compound; space group; case; theory; remark; mean atomic volume [Å^3/atom]; experimental value
Ta3NbO10; Amm2; -; PET-MAD-S 1.6 (machine-learned potential); -; 17.2; -
MnFe2Ni9; P-3m1; +3% biaxial strain in the (0001) plane; SevenNet-l3i5 (machine-learned potential); -; 11.5; -
Ni2AuPb; Fm-3m; -; revPBE; -; 15.8; -
AsTaF8; Cmmm; at 1.5 GPa; PET-OMat-S+D3(BJ) (machine-learned potential); -; 13.8; -
NaMgAs; P4/nmm; -1% uniaxial strain along [100]; LDA; -; 21.9; unstrained NaMgAs (P4/nmm): volume = 23.18 Å³/atom (diffraction)
Nb3WO8; C2/m; +1.5% uniaxial strain along [010]; PBE; -; 11.9; -
Al4Ta3C6; R-3m; -; r2SCAN; -; 11.2; -
Bi2CdS4; I-42d; -; PBE; -; 27.1; -
Ge8S3Se5; P2/m; -; PBEsol; -; 20.5; -
Ti2CuNiAl8; P4/mmm; -; r2SCAN; doubtful; 18.2; -
W2S3Se; P3m1; -1% biaxial strain in the (0001) plane; PET-OMAD-S+D3(BJ) (machine-learned potential); -; 16.8; -
Sn4Ge3Pb3; Imm2; -; PBE; -; 34.7; -
WMo2Al; Ama2; -2.4% uniaxial strain along [001]; PBEsol; -; 14.9; -
La2CuTiSe6; Fm-3m; -; PBEsol; -; 22.9; -
Mn2Co4SnSb; R-3m; -; PET-OMat-S (machine-learned potential); -; 13.5; -
Ruddlesden-Popper strontium orthostannate; I4/mmm; -; PBEsol; -; 14.8; -
magnesium tin nitride; R3m; -; PBEsol; -; 14.1; -
BYNO; Fm-3m; +1.5% biaxial strain in the (001) plane; r2SCAN; -; 15.5; unstrained Ba2YNbO6 (Fm-3m): volume = 14.99 Å³/atom (diffraction)
MgGeSb2; Pna21; +0.5% biaxial strain in the (001) plane; PET-OMat-S+D3(BJ) (machine-learned potential); -; 31.4; -
GaFeO3; R-3; -3% uniaxial strain along [1-100]; PET-OMat-S (machine-learned potential); -; 10.2; -
Zr3SiO8; R-3m; -; SevenNet-0 (machine-learned potential); -; 10.8; -
Sc3InGaN5; I4mm; +1% uniaxial strain along [001]; SevenNet-0 (machine-learned potential); -; 11.5; -
4H diamond (carbon); -; -; LDA; -; 5.5; C (Fd-3m): volume = 5.67 Å³/atom (293 K, diffraction)
Be2SbTaAs4; Pmm2; -; r2SCAN; -; 22.3; -
MgCdSn2O4; P4mm; -; LDA; -; 13.5; -
TiTaRu2; P4/mmm; +2% uniaxial strain along [001]; PBE; -; 15.3; -
Al2Sc2InGa2N7; Imm2; -; PBEsol; -; 10.2; -
FeB3N4; P-6m2; at 1 GPa; GFN1-xTB (tight binding); -; 9.7; -
Nb2TaRu3; P4/mmm; -; PET-OMAD-S (machine-learned potential); -; 15.5; -
BeLu2P2S; P-6m2; -; SevenNet-0 (machine-learned potential); -; 23.4; -
BaSrTi2O6; Cm; -0.5% uniaxial strain along [010]; PBEsol; -; 12.3; -
Ta2VMn; P2/m; -2% biaxial strain in the (001) plane; vdW-DF-cx; -; 14.6; -